Compound & Symmetry & Case & Theory & Remark & Result & measured \\
\hline
orthorhombic Ag$_{3}$GeZr$_{2}$ & Pmm2 & - & r2SCAN & - & min. optical phonon freq. at Γ (imag. as negative) 51.40 1/cm & - \\
SnCdSe2 & P63mc & - & sX-LDA & - & calculated E$_{g}$ 0.57 eV & - \\
cubic HfNiPtZn & F$\bar{4}$3m & - & HSE06 & - & volume 15.2 A^3/atom & - \\
trigonal ordered Ge$_{0.125}$Si$_{0.875}$ & P3m1 & -0.5% biaxial strain in the (10-10) plane & GFN1-xTB (tight binding) & - & volume 22.1 A^3/atom & - \\
monoclinic Ba$_{2}$PbS$_{4}$Sr & P2/m & - & PET-MAD-S 1.6 (machine-learned potential) & - & min. optical phonon freq. at Γ (imag. as negative) 30.85 1/cm & - \\
hexagonal Cu$_{2}$Si & P$\bar{6}$2m & - & PBEsol & - & formation energy per atom -0.04 eV/atom & - \\
trigonal GaHNaP & P3m1 & - & TASK & - & average electron effective mass 0.32 mₑ & - \\
hexagonal O$_{2}$RbSc & P6$_{3}$/mmc & - & BEEF-vdW & - & volume 15.2 A^3/atom & volume = 14.63 Å³/atom (diffraction) \\
tetragonal Ba$_{2}$I$_{2}$MgTe$_{2}$ & I4/mmm & - & SevenNet-0 (machine-learned potential) & - & C11 46.80 GPa; C12 14.67 GPa; C13 15.53 GPa; C33 47.40 GPa; C44 -3.33 GPa & - \\
hexagonal Ru$_{3}$Ta & P6$_{3}$/mmc & - & r2SCAN+SOC & - & volume 14.5 A^3/atom & - \\
tetragonal AlGa$_{6}$La & P4/mmm & - & HISS & doubtful: the k-mesh, or the interpolation on it, may be too coarse & mean density of states in a window of roughly ±0.2 eV centred on E$_{F}$ 0.338 states/eV per atom & - \\
BaAu3Ga & I4mm & - & r2SCAN+SOC & - & volume 23.3 A^3/atom & - \\
monoclinic Mg$_{2}$N$_{4}$TaTi & P2/m & - & PBEsol & - & min. optical phonon freq. at Γ (imag. as negative) 153.8 1/cm; EPC constant λ 0.574; mean free path of electrons at 300 K 3.954 nm & - \\
rhombohedral Au$_{8}$F$_{6}$Se & R$\bar{3}$ & - & PBEsol & - & min. optical phonon freq. at Γ (imag. as negative) -59.32 1/cm & - \\
cubic AlCaMgZn & F$\bar{4}$3m & - & OFR2 & - & volume 20.6 A^3/atom & - \\
trigonal S$_{2}$Te$_{2}$WZr & P3m1 & at 6 GPa & rev-vdW-DF2 & without LO-TO splitting & highest optical phonon frequency at Γ 396 1/cm & - \\
tetragonal Bi$_{2}$Ga$_{2}$InP & I$\bar{4}$m2 & - & HSE06 & - & formation energy per atom -0.07 eV/atom & - \\
monoclinic ordered Hf$_{0.5}$Ti$_{0.5}$Se$_{2}$ & C2/m & on the lattice of HfSnSe4 & r2SCAN+rVV10 & - & min. optical phonon freq. at Γ (imag. as negative) -80.12 1/cm & - \\
monoclinic ordered Hf$_{0.5}$Zr$_{0.5}$O$_{2}$ & Pc & +1% biaxial strain in the (001) plane & DSH+SOC & - & calculated E$_{g}$ 6.51 eV & - \\
orthorhombic Be$_{4}$CdS$_{2}$Se$_{3}$ & Imm2 & +1.5% uniaxial strain along [010] & r2SCAN & - & a 3.655 angstrom; length of lattice vector b 3.712 angstrom; cell length c 26.70 angstrom; density 4.121 g/cm³; average distance from each atom to its closest neighbor 2.235 angstrom; shortest bond length from Cd to its first coordination sphere 2.601 angstrom & - \\
AlTe & Fm-3m & - & PBEsol & without LO-TO splitting & highest optical phonon frequency at Γ 153 1/cm & - \\
MoPt3 & P4/mmm & - & PBEsol & - & a 2.742 angstrom; cell length c 7.950 angstrom; density 18.92 g/cm³; average distance from each atom to its closest neighbor 2.727 angstrom & a = 3.897, c = 3.936 Å \\
tetragonal Si$_{5}$Sn & I$\bar{4}$m2 & - & SCAN & doubtful: it includes the strain energy of another functional's geometry & formation energy per atom 0.11 eV/atom & - \\
tetragonal Ag$_{2}$P$_{4}$Sr & I4/mmm & - & PET-MAD-S 1.6 (machine-learned potential) & - & formation energy per atom -0.32 eV/atom & - \\
cubic GePtSi & F$\bar{4}$3m & - & PBEsol & without LO-TO splitting & highest optical phonon frequency at Γ 256 1/cm & - \\
Rb2CrF5 & P4/mmm & +1.5% biaxial strain in the (001) plane & PBEsol+DMFT & - & largest long-lived d-shell local moment in the paramagnetic state 2.924 Bohr magnetons; max. d-shell μ$_{inst}$ 3.007 Bohr magnetons & - \\
rhombohedral Cd$_{3}$Mg$_{2}$S$_{3}$Te$_{2}$ & R3m & -1.6% uniaxial strain along [11-20] & r2SCAN+D4 & - & calculated min. direct gap 0.544 eV & - \\
cubic copper(I) oxide & Fm$\bar{3}$m & - & rigid-ion Morse (force field) & - & min. optical phonon freq. at Γ (imag. as negative) 225.7 1/cm & - \\
Zr2MoAu & Fm-3m & +1% biaxial strain in the (001) plane & PET-OMat-S (machine-learned potential) & - & total energy per atom referenced to zero strain 2.015 meV/atom; direction-averaged in-plane stress σ$_{ip}$ (positive for tension) 1.684 GPa & - \\
triclinic GeMg$_{2}$PSb$_{3}$Si & P1 & - & r2SCAN & - & density 4.026 g/cm³; average distance from each atom to its closest neighbor 2.472 angstrom; a 6.183 angstrom; length of lattice vector b 6.298 angstrom; cell length c 7.201 angstrom; average distance between Si and its 4 nearest neighbours 2.504 angstrom & - \\
Pd5SnSi & P4/mmm & - & WC & - & mean density of states in a window of roughly ±0.2 eV centred on E$_{F}$ 0.144 states/eV per atom & - \\
cubic AuBe$_{2}$ & Fd$\bar{3}$m & - & HISS+SOC & - & volume 10.8 A^3/atom & - \\